Calculated properties

compound  space group  case  theory  remark  calculated band gap [eV]  lab value
rhombohedral In4AlN4Sb  No. 160  -  SOGGA  -  0.00  -
MoCo3  P-6m2  -  DFT-HSE06  doubtful: it relaxed to a cell whose proportions differ from the given one's by over 8%  0.00  -
scheelite LuNbO4  No. 88  (001) plane strained biaxially by +0.8%  TM  -  3.96  -
trigonal Ta4Cr2C3  No. 156  -  HISS+SOC  -  0.00  -
trigonal Ba3Mg2Cu2Bi4  No. 164  -  DFT-HSE06  -  0.48  -
tetragonal UPb3  No. 123  -  DFT (LDA)  -  0.00  UPb3 (Pm-3m): band gap 0 eV (a metal, no gap)
B2 MnPd  No. 221  (111) in-plane biaxial strain of -3%, no out-of-plane cell relaxation  MS1  not the ground state  0.00  unstrained MnPd (P4/mmm): band gap 0 eV (metallic, no gap)
NaScTe2  P63/mmc  -  GW (G0W0 from HSE06)  -  1.80  NaScTe2 (R-3m): band gap 1.2 eV (powder, optical absorption)